DFT results

* cubic Be3HgTe4 [P-43m], (110) plane strained biaxially by -3%: r²SCAN softest optical mode frequency at q = 0 (negative if unstable) 50.30 cm⁻¹
* orthorhombic Ca2CdSe4Zn [Amm2]: rMGGAC calculated band gap Eg 2.61 eV
* Zr3IrZnNiAl3 [P-6]: TPSS E_f -0.69 eV per atom
* orthorhombic As3Co4La2Sb [Amm2]: PBEsol+SOC electronic density of states near the Fermi level (within about 0.4 eV) 0.747 states/eV per atom, largest single-site spin moment (m_max) 0.822 μB, maximum absolute local orbital moment 0.063 μB
* tetragonal CaGaPt2Ti [I-4m2]: HSE06 bulk modulus 117 GPa
* tetragonal HfRu2Si [P4/mmm]: PET-OMAD-S (machine-learned potential) modulus of rigidity (Hill average) 127.2 GPa, isotropic Young's modulus in the Voigt–Reuss–Hill (VRH) scheme 323.3 GPa, highest Gamma-point phonon wavenumber of the calculated cell 277.1 cm⁻¹, ν (Hill average) 0.271, vL (polycrystal) 5.846 km/s, aggregate shear-wave velocity VS 3.277 km/s
* Cs2AgScCl6 [Fm-3m]: PBEsol softest optical mode frequency at q = 0 (negative if unstable) 43.36 cm⁻¹
* trigonal HfS3TeZr [P3m1]: LAK electronic density of states near the Fermi level (within about 0.2 eV) 0.186 states/eV per atom
* tetragonal BGa3P4 [P-4m2], (001) plane strained biaxially by +2.25%: QSGW calculated Eg (direct) 1.714 eV
* Y3C [R-3m]: PBEsol E_f -0.19 eV per atom
* orthorhombic HfMoTi2 [Immm]: MS0 E_f -0.06 eV per atom
* cubic Ne [Pm-3n]: r2SCAN+D3(BJ) (remark: doubtful: two programs disagree under rVV10; without LO-TO splitting) highest optical phonon frequency at Γ 148 cm⁻¹
* Cs2Li4BrCl5 [I-42m]: HISS+SOC volume per atom 25.9 Å3/atom
* CaF2-type CoSi2: SCAN+rVV10 volume per atom 12.4 Å3/atom; vs lab value: volume = 12.87 Å³/atom (diffraction)
* Pt2CuIn [Fm-3m]: PET-MAD-S 1.6 (machine-learned potential) E_f -0.38 eV per atom
* trigonal AcCuO6Se [P312]: PBEsol modulus of rigidity (Hill average) 52.00 GPa, isotropic Young's modulus in the Voigt–Reuss–Hill (VRH) scheme 138.5 GPa, elastic tensor component C11 225.9 GPa, elastic tensor component C12 113.7 GPa, elastic tensor component C13 92.68 GPa, elastic tensor component C33 194.7 GPa
* cubic Al3Pb [Pm-3m]: PBEsol E_f 0.27 eV per atom
* HgPtCl6 [C2/m], +1.5% uniaxial strain along [001]: r2SCAN+D3(BJ) volume per atom 24.7 Å3/atom
* tetragonal CHfN3Ti3 [P4/mmm]: WC (remark: doubtful: it includes the strain energy of another functional's geometry) E_f -1.85 eV per atom
* hexagonal IrLaPt [P-6m2]: HSE06 (remark: doubtful: it includes the strain energy of another functional's geometry) E_f -0.88 eV per atom
* orthorhombic HfSiW [Fmmm]: PET-OMat-S (machine-learned potential) bulk modulus 192 GPa
* monoclinic Ag4GeS6Si [Cm]: r²SCAN volume per atom 21.7 Å3/atom
* W2Ru5Cu [Amm2]: PBEsol (remark: without LO-TO splitting) highest optical phonon frequency at Γ 260 cm⁻¹
* monoclinic FMgO2Sb [P21/m], uniaxial strain ∥ [001]: +1%: r2SCAN+rVV10+SOC E_strained − E_unstrained 0.361 meV/atom, uniaxial normal stress (compression negative) 0.892 GPa
* MgZn3S2Te2 [C2]: HSE06 softest optical mode frequency at q = 0 (negative if unstable) 69.09 cm⁻¹
* orthorhombic AlCuHg2S2Se2 [Fmm2]: HISS volume per atom 23.4 Å3/atom
* trigonal C3FLaLiO9Y [P3m1]: vdW-DF2 (remark: doubtful) hole eff. mass (directional harmonic avg.) 1.944 m0
* rhombohedral Al5N2P3 [R3m]: PET-MAD-S 1.6 (machine-learned potential) softest optical mode frequency at q = 0 (negative if unstable) 82.70 cm⁻¹
* monoclinic ordered Si0.1Ge0.9 [Cm]: r²SCAN softest optical mode frequency at q = 0 (negative if unstable) 76.81 cm⁻¹
* rock-salt ZnO [Fm-3m], +1.5% uniaxial strain along [001], other dimensions held: DD-r2SCANH calculated band gap Eg 3.04 eV; vs lab value: unstrained ZnO (phase not stated): band gap = 3.2 eV (probably optical gap)
* L12 Rh3Zr, (111) plane strained biaxially by +2.4%: HSE03 softest optical mode frequency at q = 0 (negative if unstable) 142.9 cm⁻¹
* cubic ordered PdAl1.75In0.25 [P-43m]: TM E_f -0.43 eV per atom